DFT results

Crystal, Symmetry, System, experiment, Functional, Volume [Å³ per atom]
Al3NiMn2, P4/mmm, -, -, DFT (PBEsol), 12
hydrogen chloride, Pnma, at 1.5 GPa, HCl (Cmc21) at ambient pressure: volume 19.77 Å³/atom (diffraction), DFT-LDA, 14